DFT results

crystal, space group, system, functional, calculated minimum direct energy gap [eV], experiment
kyawthuite (SbBiO4), -, -, GW (G0W0 from PBEsol), 3.845, -
lutetium oxide (Lu2O3), Pnma, cell parameters taken from Y2O3, PBEsol, 2.889, unstrained Lu2O3 (Ia-3): band gap = 5.5 eV (optical edge)